| crystal | space group | case | method | remark | result | experiment |
|---|---|---|---|---|---|---|
| NaSbSeTe | R3m | - | GGA-PBEsol | - | V/N 28.0 Å^3/atom | - |
| SnSSe | - | atomically thin sheet | rSCAN | doubtful | valence band maximum below the vacuum level 6.76 eV | - |
| B2NP | Pmm2 | - | PBE+D3(BJ) | - | a-axis length 2.825 angstrom; lattice constant b 6.742 angstrom; c-axis lattice parameter 5.032 angstrom; ρ 2.308 g/cc; avg. NN distance r_NN 1.557 angstrom | - |
| ZnCdMgTe3 | P3m1 | - | HSE06@PBE | - | theoretical smallest valence-to-conduction band gap at the same k-point 1.683 eV | - |
| alpha-Ga2O3 | R-3c | - | GGA-PBEsol | - | static dielectric constant ε_0 15.0 | Ga2O3 (alpha, corundum, R-3c): static permittivity = 12.14 (film, in the basal plane, 300 K, infrared ellipsometry with LST relation) |
| Al5CuNi2Ru2 | P2/m | -2.4% uniaxial deformation along [001] | rev-vdW-DF2 | - | N(E) within ~0.2 eV of E_F 0.363 states/eV per atom | - |
| Sc3C2F | P-3m1 | - | r²SCAN | doubtful | reciprocal of the direction-averaged inverse hole effective mass 0.892 m₀ | - |
| Bi2TaSbO10 | P4mm | - | GGA-PBEsol | - | ρ 5.031 g/cc; avg. NN distance r_NN 1.953 angstrom; a-axis length 5.448 angstrom; c-axis lattice parameter 9.794 angstrom; average nearest-neighbor distance at the 5-coordinate Bi site 2.026 angstrom | - |
| HfTi3C2N2 | Pmm2 | +1.5% uniaxial strain along [010] | PET-OMAD-S (machine-learned potential) | - | strain energy per atom 3.646 meV/atom; applied uniaxial stress (σ > 0 for tension) 7.427 GPa | - |
| CdHf2 | I4/mmm | - | MACE-MPA-0 (machine-learned potential) | - | V/N 22.1 Å^3/atom | - |
| C2Ge5Si5 | Pm | - | MACE-MPA-0 (machine-learned potential) | - | arithmetic mean of the Voigt and Reuss shear moduli 38.44 GPa; Hill-averaged Young's modulus 100.4 GPa | - |
| YAlO3 | R-3c | - | GGA-PBEsol | - | static dielectric constant ε_0 56.5 | YAlO3 (Pnma): static permittivity = 16 (298 K) |
| Sc3Si2Cl | P-3m1 | - | PET-OMAD-S (machine-learned potential) | - | arithmetic mean of the Voigt and Reuss shear moduli 30.56 GPa; Hill-averaged Young's modulus 78.50 GPa; elastic stiffness constant C11 89.53 GPa; elastic stiffness constant C12 44.27 GPa; elastic stiffness constant C13 43.36 GPa; elastic stiffness constant C33 106.3 GPa | - |
| nickel dioxide | R-3m | - | PBE+D3(BJ) | - | reciprocal of the direction-averaged inverse hole effective mass 3.772 m₀ | - |
| AlInBN3 | P3m1 | - | AM05 | - | V/N 10.5 Å^3/atom | - |
| Ta4N5 | I4/m | under biaxial strain of +2% in the (110) plane | GGA-PBEsol | - | N(E) within ~0.2 eV of E_F 0.181 states/eV per atom; strain energy per atom 17.72 meV/atom; average in-plane stress (tensile positive) 12.61 GPa | - |